Task: estimate the GGA-PBEsol result for sigma-Ta2Al.
Answer: density of electronic states g(E) within roughly 0.4 eV on either side of the Fermi level 0.627 states/eV per atom

Q: What does MACE-MPA-0 (machine-learned potential) give for ReMoO5 (space group Cc) (remark: without LO-TO splitting)?
A: The highest-frequency Γ mode without LO–TO splitting is 709 cm-1.

Task: estimate the CHGNet 0.3.0 (machine-learned potential) result for PdNi (space group P-6m2) (biaxially strained by -1.5% in the (10-10) plane).
Answer: energy difference ΔE with respect to the unstrained lattice 4.384 meV atom⁻¹ and direction-averaged in-plane stress σip (positive for tension) -3.485 GPa

Q: What does PW91 give for a sheet of GaTe?
A: The calculated direct gap Eg,dir is 1.816 eV.

Task: estimate the SCAN result for HfGeO4 (space group P-4m2) (remark: doubtful).
Answer: reciprocal of the direction-averaged inverse hole effective mass 1.549 mₑ

Task: estimate the PW91 result for ScZrCu2 (space group Pm) (remark: doubtful: it includes the strain energy of another functional's geometry).
Answer: heat of formation -0.18 eV/atom

Task: estimate the SevenNet-0 (machine-learned potential) result for HfNbTi2O8 (space group P422) (biaxially strained by -0.8% in the (100) plane) (remark: doubtful: the cells may differ in a second way, such as a distortion that only some of them made, so their differences needn't come from the stated change).
Answer: mean atomic volume 10.5 Å³/atom

Q: What does PET-MAD-S 1.6 (machine-learned potential) give for InAl2BAs4 (space group R3m)?
A: The stiffness matrix element C44 is 34.23 GPa.

Q: What does DFT-LDA give for Ba2ScTaO6 (space group P4/mmm)?
A: The stiffness matrix element C33 is 295.1 GPa and the stiffness matrix element C44 is 95.82 GPa.

Q: What does PET-OMat-S (machine-learned potential) give for TiSnS2Se2 (space group Cm) (uniaxial strain ∥ [100]: -2.4%)?
A: The mean atomic volume is 23.8 Å³/atom.

Task: estimate the GGA-PBE result for SrMgOS (space group R3m).
Answer: mean atomic volume 18.2 Å³/atom

Task: estimate the PET-OMat-S (machine-learned potential) result for ScAuZn (space group Cmcm).
Answer: modulus of rigidity (Hill average) 34.20 GPa, E_VRH 91.75 GPa, Poisson's ratio (Voigt–Reuss–Hill average) 0.341, longitudinal wave speed cL in a polycrystal 3.928 km s⁻¹, transverse wave speed cT in a polycrystalline solid 1.928 km s⁻¹ and θD^el 243.8 K

Q: What does TPSS give for ScPb2NbO6 (space group Pmm2) (uniaxial strain ∥ [010]: +1.6%)?
A: The energy difference ΔE with respect to the unstrained lattice is 1.806 meV atom⁻¹ and the tension-positive uniaxial stress is 2.839 GPa.

Q: What does GGA-PBE give for TiCrN2 (space group P4/mmm)?
A: The net magnetization is 0.61 μB/atom.

Task: estimate the DFT-LDA result for KLi2BN2 (space group I4/mmm) (biaxially strained by +1.5% in the (110) plane).
Answer: cell length a 3.847 angstrom, lattice constant c 9.128 angstrom, ρ_calc 2.257 g/cm³, ⟨dNN⟩ 1.832 angstrom, smallest first-neighbour distance of nitrogen 1.339 angstrom and distance from N to its farthest first-shell neighbor 1.339 angstrom

Task: estimate the PET-MAD-S 1.6 (machine-learned potential) result for InBPSb (space group P3m1) (remark: without LO-TO splitting).
Answer: highest-frequency Γ mode without LO–TO splitting 662 cm-1

Q: What does GGA-PBE give for MnPtNi2 (space group Pmmm) (uniaxial strain ∥ [001]: +1%)?
A: The net magnetization is 1.25 μB/atom.

Q: What does PET-OMAD-S (machine-learned potential) give for AuSn8Sb (space group C222) (remark: without LO-TO splitting)?
A: The highest-frequency Γ mode without LO–TO splitting is 135 cm-1.

Task: estimate the PET-MAD-S 1.6 (machine-learned potential) result for Y2TlP3 (space group P-6m2).
Answer: heat of formation -0.94 eV/atom

Q: What does GGA-PBE give for a two-dimensional crystal of ordered Sn0.5Ge0.5S2?
A: The ionisation energy is 6.56 eV.

When ZrO2 (tetragonal, P42/nmc) is measured, the refractive index is 2.05 (film, visible region, approximate). When unstrained ZrO2 (tetragonal, P42/nmc) is measured, the electronic permittivity is 4.9 (average over directions).
Task: estimate the GGA-PBEsol result for tetragonal ZrO2 (uniaxial strain ∥ [110]: +3%).
Answer: lowest zone-centre optic mode frequency (negative when imaginary) 77.42 cm-1, mean electronic dielectric constant ε∞ 5.619 and orientationally averaged refractive index in the long-wavelength limit 2.370

Q: What does GGA-PBE give for ordered In0.5Ga0.5As (space group R-3m) (biaxially strained by -0.8% in the (0001) plane)?
A: The mean atomic volume is 21.6 Å³/atom.

In the lab, CsAu (Pm-3m) shows a volume of 38.60 Å³/atom (293 K, diffraction).
Q: What does r2SCAN meta-GGA give for CsCl-type CsAu?
A: The mean atomic volume is 39.2 Å³/atom.

Experimentally, ZnO (P63mc) has a highest zone-centre phonon of 552 cm⁻¹ (the silent B1 mode, at 10 K, by inelastic neutron scattering, on a single crystal).
Task: estimate the Tersoff (force field) result for ZnO (uniaxial strain ∥ [1-100]: +0.8%) (remark: without LO-TO splitting).
Answer: highest-frequency Γ mode without LO–TO splitting 673 cm-1

Task: estimate the GGA-PBE result for ordered Cd0.5Zn0.5S0.5Se0.5 (space group Pmm2) (biaxially strained by +1.6% in the (001) plane).
Answer: electron effective mass m* 0.10 mₑ

As measured, unstrained CdGa2Se4 (I-4) has an electron mass of 0.14 m_e (single crystal, 13 K, analysis of measured exciton spectra).
Q: What does r2SCAN meta-GGA give for defect chalcopyrite CdGa2Se4 (biaxially strained by +1% in the (110) plane)?
A: The electron effective mass m* is 0.17 mₑ.

Q: What does rev-vdW-DF2 give for Pt4S3Se4Te (space group Pm) (+2% biaxial strain in the (001) plane)?
A: The mean atomic volume is 21.9 Å³/atom.

Task: estimate the GGA-PBEsol result for ordered Si0.5Sn0.5 (space group R-3m) (biaxially strained by +2% in the (11-20) plane).
Answer: energy difference ΔE with respect to the unstrained lattice 8.555 meV atom⁻¹ and direction-averaged in-plane stress σip (positive for tension) 2.470 GPa

Q: What does GGA-PBE give for CuO (space group P63mc) (remark: doubtful)?
A: The net magnetization is 0.11 μB/atom.

Task: estimate the GGA-PBE result for ordered Ga0.75Al0.25P0.5As0.5 (space group Pm) (biaxially strained by -0.8% in the (001) plane).
Answer: calculated direct gap Eg,dir 1.157 eV

Q: What does GGA-PBE give for Ba2CaCl6 (space group I4/mmm)?
A: The lowest zone-centre optic mode frequency (negative when imaginary) is -42.39 cm-1.

As measured, Ta2O5 (β, orthorhombic) has a formation enthalpy of -2047.3 kJ/mol.
Task: estimate the DFT-LDA result for Ta2O5 (space group I4/mmm).
Answer: heat of formation -2.97 eV/atom